How well do first-principles methods describe C22H20N2O3 (P1)?

### Volume
| source | value | notes |
|---|---|---|
| r2SCAN+rVV10 | 9.33 Å³/atom | calculated |
| lab | 9.76 Å³/atom | 150 K, diffraction |